[HSE06 hybrid DFT] IrPdIn (C2/m): average DOS within approximately ±0.2 eV of the Fermi level = 0.442 states/eV per atom
[vdW-DF-cx] TaNi₅ (Cmmm, no. 65): average DOS within approximately ±0.2 eV of the Fermi level = 0.785 states/eV per atom
[r²SCAN+D3(BJ)] Mo (Im-3m), +0.8% biaxial strain in the (110) plane: average DOS within approximately ±0.2 eV of the Fermi level = 0.569 states/eV per atom, average Fermi velocity = 8.275 10⁵ m/s, isotropically averaged Drude plasma energy = 8.716 eV, product of resistivity and electron mean free path, averaged over directions = 6.182 10⁻¹⁶ Ω m², energy relative to the unstrained structure = 2.889 meV/atom, average in-plane stress (tensile positive) = 3.682 GPa; vs expt.: Mo (Im-3m): product of resistivity and mean free path 7.7 10⁻¹⁶ Ω m² (film, 295 K, by Fuchs' model, Fuchs-Sondheimer fit of resistivity against thickness); unstrained Mo (Im-3m): plasma energy 5.78 eV (from infrared Drude fit, optical)
[MS0] TaMn4Os (F-43m): average DOS within approximately ±0.2 eV of the Fermi level = 0.774 states/eV per atom
[DFT-LDA] SrAgIn (Imm2, no. 44), -1.5% isotropic strain within the (001) plane: average DOS within approximately ±0.2 eV of the Fermi level = 0.619 states/eV per atom
[r2SCAN meta-GGA] Cu3Si (Cmmm): average DOS within approximately ±0.2 eV of the Fermi level = 0.251 states/eV per atom, average Fermi velocity = 9.762 10⁵ m/s, isotropically averaged Drude plasma energy = 7.839 eV, product of resistivity and electron mean free path, averaged over directions = 8.482 10⁻¹⁶ Ω m²
[r2SCAN meta-GGA] blue gold (AuIn₂): average DOS within approximately ±0.2 eV of the Fermi level = 0.331 states/eV per atom, average Fermi velocity = 12.17 10⁵ m/s
[BEEF-vdW] ScZrGe (P4/nmm, no. 129): average DOS within approximately ±0.2 eV of the Fermi level = 0.742 states/eV per atom
[WC] ZrIrCoAl (F4̄3m, no. 216), +1.2% isotropic strain within the (001) plane: average DOS within approximately ±0.2 eV of the Fermi level = 0.355 states/eV per atom, average Fermi velocity = 3.770 10⁵ m/s, spin polarisation near the Fermi level = 73.39 %, maximum spin magnetic moment on a single atom = 0.973 μ_B
[WC] Co₂NiAl₂ (R3m, no. 160): average DOS within approximately ±0.2 eV of the Fermi level = 0.959 states/eV per atom, spin polarisation near the Fermi level = -57.18 %, maximum spin magnetic moment on a single atom = 1.079 μ_B
[DFT-LDA] SrPt₂ZnGa (I4̄m2, no. 119): average DOS within approximately ±0.2 eV of the Fermi level = 0.421 states/eV per atom
[MGGAC] YRh₂Sn (I4/mmm, no. 139), +4.5% shear, axes [110] and [001]: average DOS within approximately ±0.2 eV of the Fermi level = 0.372 states/eV per atom, average Fermi velocity = 5.659 10⁵ m/s
[HSE06 hybrid DFT] Ag₄Al₃ (Immm, no. 71), +1% isotropic strain within the (001) plane: average DOS within approximately ±0.2 eV of the Fermi level = 0.239 states/eV per atom, energy relative to the unstrained structure = 1.266 meV/atom, average in-plane stress (tensile positive) = 1.123 GPa
[vdW-DF2] ZrSn₂ (I4/mcm, no. 140): average DOS within approximately ±0.2 eV of the Fermi level = 0.530 states/eV per atom
[r²SCAN-L] rock-salt TiN (Fm-3m), -2.4% biaxial strain in the (111) plane: average DOS within approximately ±0.2 eV of the Fermi level = 0.416 states/eV per atom, average Fermi velocity = 6.988 10⁵ m/s, energy relative to the unstrained structure = 20.93 meV/atom, average in-plane stress (tensile positive) = -15.07 GPa
[optB88-vdW] SnMoS₃Te (P3m1, no. 156), 4 GPa (remark: doubtful): average DOS within approximately ±0.2 eV of the Fermi level = 0.454 states/eV per atom
[r2SCAN meta-GGA] LaAu₂Ag₂ (I4/mmm, no. 139): average DOS within approximately ±0.2 eV of the Fermi level = 0.418 states/eV per atom, isotropically averaged Drude plasma energy = 4.885 eV, Drude plasma frequency for light polarized in the basal plane = 4.446 eV, intraband plasma frequency ωp (E ∥ c) = 5.661 eV, product of resistivity and electron mean free path, averaged over directions = 15.44 10⁻¹⁶ Ω m², basal-plane resistivity scaling figure of merit (ρ0λ) = 18.40 10⁻¹⁶ Ω m²
[rSCAN] Cd₂Au₃Si (R3̄m, no. 166), using the Cd₂Ni₃Si cell parameters: average DOS within approximately ±0.2 eV of the Fermi level = 0.167 states/eV per atom
[r²SCAN+SOC] LaAuAl₅ (P4/mmm, no. 123): average DOS within approximately ±0.2 eV of the Fermi level = 0.268 states/eV per atom
[r²SCAN+SOC] B2 ruthenium aluminide (Pm3̄m, no. 221): average DOS within approximately ±0.2 eV of the Fermi level = 0.750 states/eV per atom, average Fermi velocity = 5.736 10⁵ m/s, isotropically averaged Drude plasma energy = 7.900 eV, product of resistivity and electron mean free path, averaged over directions = 5.663 10⁻¹⁶ Ω m²
[HSE06 hybrid DFT] Zr5Ga (Cmmm) (remark: doubtful: the average over energy may be far from the value at the Fermi level itself, and can even change the other way): average DOS within approximately ±0.2 eV of the Fermi level = 0.857 states/eV per atom
[r2SCAN meta-GGA] RbNaIn2Si2 (P4mm), on the lattice of KNaIn2Si2: average DOS within approximately ±0.2 eV of the Fermi level = 0.179 states/eV per atom
[DFT-LDA] LaCuO (P4/nmm), on the lattice of LaAuO: average DOS within approximately ±0.2 eV of the Fermi level = 0.212 states/eV per atom
[DFT (PBEsol)] TiNb₂N₃ (Cm, no. 8): average DOS within approximately ±0.2 eV of the Fermi level = 0.512 states/eV per atom, Voigt–Reuss–Hill shear modulus = 203.3 GPa, isotropic Young's modulus in the Voigt–Reuss–Hill (VRH) scheme = 502.0 GPa, isotropically averaged Drude plasma energy = 3.189 eV, product of resistivity and electron mean free path, averaged over directions = 14.86 10⁻¹⁶ Ω m², ν_VRH = 0.234
[r2SCAN meta-GGA] La2Cu2GeGa (P-6m2): average DOS within approximately ±0.2 eV of the Fermi level = 0.743 states/eV per atom, isotropically averaged Drude plasma energy = 3.196 eV, Drude plasma frequency for light polarized in the basal plane = 3.695 eV, intraband plasma frequency ωp (E ∥ c) = 1.827 eV, product of resistivity and electron mean free path, averaged over directions = 20.45 10⁻¹⁶ Ω m², basal-plane resistivity scaling figure of merit (ρ0λ) = 15.62 10⁻¹⁶ Ω m²
[HSE06 hybrid DFT] Hf₂Nb₂CN (Cmmm, no. 65), using the Hf₂Zr₂CN cell parameters: average DOS within approximately ±0.2 eV of the Fermi level = 0.423 states/eV per atom
[DFT (PBEsol)] MgTiPt2 (P4/mmm): average DOS within approximately ±0.2 eV of the Fermi level = 0.594 states/eV per atom, spin polarisation near the Fermi level = 0.36 %, Voigt–Reuss–Hill shear modulus = 80.75 GPa, isotropic Young's modulus in the Voigt–Reuss–Hill (VRH) scheme = 206.9 GPa, second-order elastic constant C11 = 265.1 GPa, second-order elastic constant C12 = 90.58 GPa
[LDA (VWN)] A15 Nb₃In: average DOS within approximately ±0.2 eV of the Fermi level = 1.620 states/eV per atom
[DFT-LDA] CaYIrRh₃ (R3m, no. 160), +1.2% shear, axes [0001] and [11̄00]: average DOS within approximately ±0.2 eV of the Fermi level = 0.860 states/eV per atom
[r2SCAN meta-GGA] InAl₂NAs₂ (Immm, no. 71) (remark: doubtful: it relaxed to a cell whose proportions differ from the given one's by over 8%): average DOS within approximately ±0.2 eV of the Fermi level = 0.216 states/eV per atom
[DFT-LDA] ScHf₃N₂S₂ (P3m1, no. 156): average DOS within approximately ±0.2 eV of the Fermi level = 0.368 states/eV per atom
[HSE06 hybrid DFT] ordered Sn₀.₂₅Si₀.₇₅ (Pmma, no. 51), under uniaxial strain of -3% in the [001] direction: average DOS within approximately ±0.2 eV of the Fermi level = 0.060 states/eV per atom